Calculated properties

Pb$_2$Pd$_3$Al (R$\bar{3}$m, #166); PET-MAD-S 1.6 (machine-learned potential); atomic volume: 18.9 Å³ per atom
O6RuSnSr2 (P4/mmm, No. 123); DFT (PBEsol) (remark: doubtful); atomic volume: 12.6 Å³ per atom
NiCd (P-6m2); DFT (PBE) (remark: doubtful: it includes the strain energy of another functional's geometry); formation energy per atom: 0.22 eV/atom
Cd4SbB3O10 (Cm), -3% biaxial strain in the (010) plane, other dimensions held; DFT (PBE); average nearest-neighbor distance: 1.645 Å; minimum first-shell distance around O: 1.375 Å; distance from O to its farthest first-shell neighbor: 2.018 Å
AsP, nanosheet; DFT (PBEsol); ionization potential: 4.54 eV
La2NiTiO6 (P4/mmm); PET-OMat-S (machine-learned potential); atomic volume: 12.2 Å³ per atom
Cs2In2Br3F3 (R3m); PET-MAD-S 1.6 (machine-learned potential) (remark: without LO-TO splitting); highest Γ-point phonon frequency: 411 cm⁻¹
PbZnSSe (R3m); MACE-MPA-0 (machine-learned potential); formation energy per atom: -0.53 eV/atom
Ag$_2$GaAlO$_4$ (P$\bar{6}$m2, #187); DFT (PBE); calculated density: 6.548 g/cm³; average nearest-neighbor distance: 2.018 Å; lattice parameter along the a axis: 2.976 Å; lattice parameter c: 24.89 Å; mean bond length between the Ag site and its 2 nearest neighbours: 2.121 Å
BaZnAsF (P4/nmm, #129), cell parameters taken from BaZnPF; PBE+D3; CBM effective mass: 0.21 m_e
ordered ZnSe$_{0.4}$Te$_{0.6}$ (Cm, #8); MACE-MPA-0+D3(BJ) (machine-learned potential); Hill shear modulus: 21.88 GPa; Young's modulus E in the Hill approximation: 57.92 GPa
ordered SnSe$_{0.5}$Te$_{0.5}$ (Amm2, #38), (001) biaxial strain, ε = +1.5%; rev-vdW-DF2; atomic volume: 30.3 Å³ per atom
zincblende zinc(II) sulfide, (001) biaxial strain, ε = +1.5%; DFT (PBE); atomic volume: 20.5 Å³ per atom [expt.: unstrained ZnS (F-43m): volume = 19.84 Å³/atom (diffraction)]
GaBPSb (R3m, #160); MACE-MPA-0 (machine-learned potential); atomic volume: 19.1 Å³ per atom
HgZn3Se4 (P3m1); PBE+D3; formation energy per atom: -0.56 eV/atom
IrPtO$_4$ (P$\bar{3}$m1, #164), (0001) biaxial strain, ε = -1.6%; WC; near-Fermi-level density of states (DOS, window half-width ≈ 0.2 eV): 0.438 states/eV per atom
HfZr$_2$TiN$_4$ (Imma, #74), Imma chemical order, 62% hetero-pairs; PET-OMAD-S (machine-learned potential); formation energy per atom: -1.93 eV/atom
YMnGa (P4/nmm); DFT (PBE); near-Fermi-level density of states (DOS, window half-width ≈ 0.2 eV): 0.897 states/eV per atom; spin polarization around the Fermi energy: -44.10 %; largest on-site spin moment: 2.469 μB
LiBiO2 (R-3m); DFT-LDA; m$_h$* (harmonic average over directions): 1.053 m_e
Li$_9$P$_2$N (R$\bar{3}$m, #166), (10$\bar{1}$0) biaxial strain, ε = +1.5%; optB86b-vdW; m$_h$* (harmonic average over directions): 0.949 m_e
ScMnCo (Imma, #74); optB88-vdW (remark: not the ground state); calculated energy gap: 0.00 eV
Mg$_2$ZnO$_3$ (Immm, #71), (010) biaxial strain, ε = -1.6%; DFT (PBEsol); lattice parameter along the a axis: 2.948 Å; cell parameter along the b axis: 4.285 Å; lattice parameter c: 8.826 Å; calculated density: 4.824 g/cm³; average nearest-neighbor distance: 2.075 Å; minimum first-shell distance around Zn: 2.108 Å
SrBaPb2S6 (I-42m); revTPSS (remark: doubtful: it includes the strain energy of another functional's geometry); formation energy per atom: -0.97 eV/atom
gamma-trilithium arsenate (Pnma, #62), (001) biaxial strain, ε = +1.5%; mBJ (remark: doubtful); m$_h$* (harmonic average over directions): 6.155 m_e